Compound	Symmetry	System	Theory	Remark	Result	experimental value
(100) lithium metagermanate surface	Cmc21	14.5 Å slab	DFT (r2SCAN)	-	ionisation energy 6.47 eV	-
Pb4HfZrSn2O12	Amm2	-	MACE-MPA-0+D3(BJ) (machine-learned potential)	doubtful: the cell and its end members may not have kept one structure	excess enthalpy over a mechanical mixture of Pmm2 Pb2ZrSnO6 and Pmm2 Pb2HfSnO6 0.596 meV per atom	-
InAlO3	R32	-	DFT (PBE)	-	compression modulus 187 GPa	-
diindium pentatelluride	I4/m	-	PBE+D3(BJ)	-	compression modulus 23 GPa	-
LiPd2Sn	Fm-3m	Au substituting for Li, 1 in 8	DFT (r2SCAN)	-	DOS within ~0.4 eV of EF 0.386 states/eV per atom	-
(110) Mn3Al surface	Fm-3m	6.1 Å slab	DFT (PBE)	not the ground state; doubtful: the cells may be in different spin or electronic states, so their differences needn't come from the stated change	net spin moment 0.88 Bohr magnetons per atom	-
(110) Sc2PtLi surface	Fm-3m	9.3 Å slab	DFT (PBE)	-	average nearest-neighbour interatomic distance 2.759 angstrom; film thickness t from the outermost nuclear positions 7.499 angstrom; minimum nearest-neighbour distance 2.636 angstrom	-
ZnAlGaSe4	I-4	neutral Ga on the Al site, 35 atoms per supercell, pure elements as reference	DFT (PBE)	doubtful: it includes the strain energy of another functional's geometry	formation enthalpy 0.64 eV	-
In2B2N2AsP	Pm	-	DFT (PBEsol)	-	excess enthalpy over a mechanical mixture of P3m1 InBNP and P3m1 InBNAs -0.175 meV per atom	-
SnBiSbS4	-	neutral S vacancy (next to 3 Bi) in a sheet, 28-atom cell	PBE0@PBE	-	calculated HOMO-LUMO gap 1.026 eV	-
(001) wolframite-type scandium niobate surface	P2/c	7.6 Å slab	DFT (PBEsol)	-	surface formation energy 1.39 J m-2	-
SnSb	I-4m2	(100) surface, 11.9 Å film	DFT (PBEsol)	-	work function 4.32 eV	-
(10-11) Sn4As3 surface	R-3m	10.7 Å slab	DFT (PBE)	-	work function 4.38 eV	-
Rb2MoAgCl6	Fm-3m	neutral Mo on the Cl site, 30 atoms per supercell, pure elements as reference	DFT (PBEsol)	doubtful	formation enthalpy 6.58 eV	-
NiCuAl2	P4/mmm	(110) surface, 6.1 Å film	DFT (PBEsol)	-	average nearest-neighbour interatomic distance 2.465 angstrom; film thickness t from the outermost nuclear positions 4.228 angstrom; minimum nearest-neighbour distance 2.383 angstrom	-
AlCu	C2/m	-	AM05	-	DOS within ~0.2 eV of EF 0.305 states/eV per atom; mean magnitude of the group velocity on the Fermi surface 9.622 10⁵ m/s	-
Co2NiSi6	P-3m1	Fe-for-Co substitution, substituted fraction x = 1/8	DFT (LDA)	-	unit cell dimension a 3.742 angstrom; c-axis length 9.219 angstrom; ⟨dNN⟩ (dopant site, 8-fold coordination) 2.281 angstrom; volumetric strain based on volume per atom 0.180 %	-
ordered Ge0.75Si1.25C	Pm	-	rSCAN	doubtful: it includes the strain energy of another functional's geometry	formation enthalpy 0.58 eV/atom	-
TaSnSe4	P2/m	-	PBE+D3(BJ)	-	mean interlayer spacing ⟨d⟩ 5.907 angstrom	-
Al2O3	R-3	-	HSE06@PBE	-	calculated widest band gap in the vicinity of the Fermi level 7.888 eV; calculated HOMO-LUMO gap 7.888 eV	Al2O3 (R-3c): band gap 8.8 eV
BiInSe3	-	neutral In on the Bi site in a sheet, 35-atom host supercell	DFT (PBEsol)	-	thickness between the outermost atoms 6.648 angstrom; mean outward relaxation of the nearest neighbours around the defect -0.140 angstrom; maximum host-atom displacement 0.143 angstrom	-
NiCu	Pm-3m	Ge-for-Cu substitution, 6.25% Ge-doped	DFT (PBEsol)	-	unit cell dimension a 2.789 angstrom; ⟨dNN⟩ (dopant site, 8-fold coordination) 2.384 angstrom; volumetric strain based on volume per atom 0.449 %	-
Fe2Si	P-3m1	(10-10) surface, 13.5 Å film	MACE-MPA-0 (machine-learned potential)	-	surface formation energy 2.27 J m-2	-
K4ZnP2	R-3m	neutral vacant Zn site, (0001)-oriented, in-plane biaxial strain of +1%, supercell size 28 atoms	PBE0	doubtful	calculated widest band gap in the vicinity of the Fermi level 1.451 eV	-
(110) Fe2RuPb surface	Fm-3m	6.5 Å slab	SevenNet-0 (machine-learned potential)	-	surface formation energy 0.83 J m-2	-
TiMoS4	P-6m2	P-for-S substitution (next to 3 Mo), substituted fraction x = 1/16	PBE+D3(BJ)	-	DOS within ~0.4 eV of EF 0.366 states/eV per atom	-
SnO2	-	(001) film, about 8 Å thick, with Se for the outermost O	HSE06+D3(BJ)	-	calculated energy gap 1.38 eV	-
CdHgZnS3	P3m1	-	MACE-MPA-0 (machine-learned potential)	-	C44 15.08 GPa; isotropic Poisson ratio (VRH) 0.349; polycrystalline longitudinal sound velocity 3.796 km/s; polycrystalline shear wave velocity 1.829 km/s; θD^el 210.8 K	-
La2SnS5	Pbam	-	PET-OMAD-S (machine-learned potential)	doubtful: it relaxed to a cell whose proportions differ from the given one's by over 8%	cell volume per atom 22.4 Å3/atom	-
K2Au2GeSe4	Fddd	(010) surface, 14.0 Å film	PET-MAD-S 1.6 (machine-learned potential)	-	surface formation energy 0.23 J m-2	-
CsK	P4/mmm	(110) surface, 12.2 Å film	DFT (PBE)	-	work function 2.19 eV	-
HfSnS4	Pc	-	MACE-MPA-0 (machine-learned potential)	-	lowest optical-branch frequency at the BZ center (negative for an imaginary mode) 56.81 cm⁻¹	-